Calculated properties

| Crystal | Symmetry | System | Method | Remark | Result | measured |
|---|---|---|---|---|---|---|
| tetragonal HfO2(100) surface | - | 14.4 Å thick film | WC | doubtful: it includes the strain energy of another functional's geometry | γ_surf 1.33 J/m^2 | - |
| Co | - | (0001)-oriented film, ≈10 Å thick, Co → Cu substitution at the outermost Co sites | LDA | - | total magnetic moment per atom 0.89 Bohr magnetons per atom | - |
| Li4AlGa3C4 | No. 215 | - | GGA-PBEsol | - | longitudinal acoustic velocity (polycrystalline average) 8.325 km/s; aggregate shear-wave velocity V_S 5.439 km/s; Debye temperature Θ_D from the average sound velocity 825.2 K | - |
| OsRhAl2(110) surface | No. 225 | 16.9 Å thick film | revPBE | doubtful: it includes the strain energy of another functional's geometry | γ_surf 2.14 J/m^2 | - |
| TiSSe | No. 156 | Cl substituting for Se, site fraction 1/9 | PBE+D3(BJ) | - | energy of substitution -0.92 eV | - |
| BaPb3 | R-3m | (0001) surface, 14.3 Å film | GGA-PBEsol | - | electron work function 3.23 eV | - |
| Na4ZrCO6(100) surface | No. 5 | 14.0 Å thick film | GGA-PBE | - | IP 4.42 eV | - |
| TiNb2Al9 | No. 12 | - | PET-OMat-S (machine-learned potential) | - | formation energy -0.41 eV/atom | - |
| brookite TiO2 | Pbca | - | GGA-PBE | - | calculated bandgap energy 2.38 eV | band gap = 3.2 eV (brookite, approximate) |
| zinc blende GaN(110) surface | - | 6.4 Å thick film | r²SCAN | - | average nearest-neighbor distance 1.882 Å; film thickness t from the outermost nuclear positions 4.814 Å; closest atom–atom distance 1.842 Å | - |
| hcp Ru | P63/mmc | (10-10) surface, 14.0 Å film | GGA-PBE | - | near-Fermi-level density of states (DOS, window half-width ≈ 0.2 eV) 1.183 states/eV per atom | - |
| Pt4GeSi | No. 12 | neutral antisite Ge on the Si sublattice, 24-atom host supercell | GGA-PBEsol | - | mean outward relaxation of the nearest neighbours around the defect 0.045 Å; largest atomic shift in the host crystal 0.055 Å | - |
| NbSiC2 | R3m | Al substituting for Si, 14.3% Al | r²SCAN | - | near-Fermi-level density of states (DOS, window half-width ≈ 0.4 eV) 0.357 states/eV per atom | - |
| TiCuAl4 | I4/mmm | Ge substituting for Al, 6.25% Ge | LDA | doubtful | near-Fermi-level density of states (DOS, window half-width ≈ 0.4 eV) 0.667 states/eV per atom | - |
| GaAl2PAs2(11-20) surface | No. 156 | 5.9 Å thick film | rev-vdW-DF2 | - | IP 5.51 eV | - |
| Pd2Ni3 | No. 71 | - | PET-OMat-S (machine-learned potential) | without LO-TO splitting | highest-frequency Γ mode without LO–TO splitting 237 cm^-1 | - |
| CoNiSi4 | P4/mmm | - | RPBE | - | cell volume per atom 13.2 Å³ per atom | - |
| quartz-type GeO2(0001) surface | - | 7.5 Å thick film | GGA-PBE | - | EA 5.10 eV | - |
| SnGeSe2 | No. 11 | freestanding sheet, 1L nanosheet | rev-vdW-DF2 | - | average nearest-neighbor distance 2.633 Å; thickness excluding van der Waals radii 8.427 Å; unit cell dimension a 4.058 Å; unit-cell parameter b 4.426 Å | - |
| rutile RuO2(001) surface | - | 20.1 Å thick film | GGA-PBE | - | near-Fermi-level density of states (DOS, window half-width ≈ 0.2 eV) 0.516 states/eV per atom | - |
| ZrPtGe2(100) surface | No. 31 | 4.1 Å thick film | r²SCAN | - | near-Fermi-level density of states (DOS, window half-width ≈ 0.2 eV) 0.447 states/eV per atom | - |
| Hf2Sn2Se4Te3S | - | sheet | GGA-PBE | - | near-Fermi-level density of states (DOS, window half-width ≈ 0.4 eV) 0.266 states/eV per atom | - |
| SnSi4C3Ge2 | No. 156 | - | GFN1-xTB (tight binding) | - | near-Fermi-level density of states (DOS, window half-width ≈ 0.4 eV) 0.139 states/eV per atom | - |
| Ti3Se4 | P63/m | - | SevenNet-l3i5 (machine-learned potential) | - | cell volume per atom 21.8 Å³ per atom | - |
| MoSeTe | No. 8 | freestanding sheet, 1L nanosheet | rev-vdW-DF2 | - | hole effective mass (harmonic mean over directions) 0.852 m_0 | - |
| cubic KTaO3 | - | neutral K vacancy defect, 35-atom host supercell | r²SCAN | - | total spin moment per cell 1 μ_B; max. atomic spin moment m_s 0.054 μ_B | - |
| PtPdSi2 | No. 31 | neutral antisite Si on the Pt sublattice, (001) biaxial strain ε = +1.6% (indexed on the ordered crystal's axes), 32 atoms per cell | LDA | - | mean outward relaxation of the nearest neighbours around the defect 0.014 Å; largest atomic shift in the host crystal 0.162 Å | - |
| rhombohedral MoS2 | - | freestanding sheet, 5 layers thick | LDA | doubtful | IP 5.53 eV | MoS2 (2H monolayer, P63/mmc): ionisation energy = 6.02 eV (monolayer, UPS) |
| TaSiC2(11-20) surface | No. 160 | 4.8 Å thick film | GGA-PBEsol | - | electron work function 4.53 eV | - |
| AlN | - | (001) film, about 8 Å thick, with In for the outermost Al | HSE06@PBE | - | IP 2.58 eV | - |
| BiInSe3 | No. 160 | freestanding sheet, 1L nanosheet | PBE0@PBE | doubtful | IP 6.52 eV | - |
| Rb2PdC2 | P-3m1 | (11-20) surface, 8.0 Å film | HSE06@PBE | - | IP 3.56 eV | - |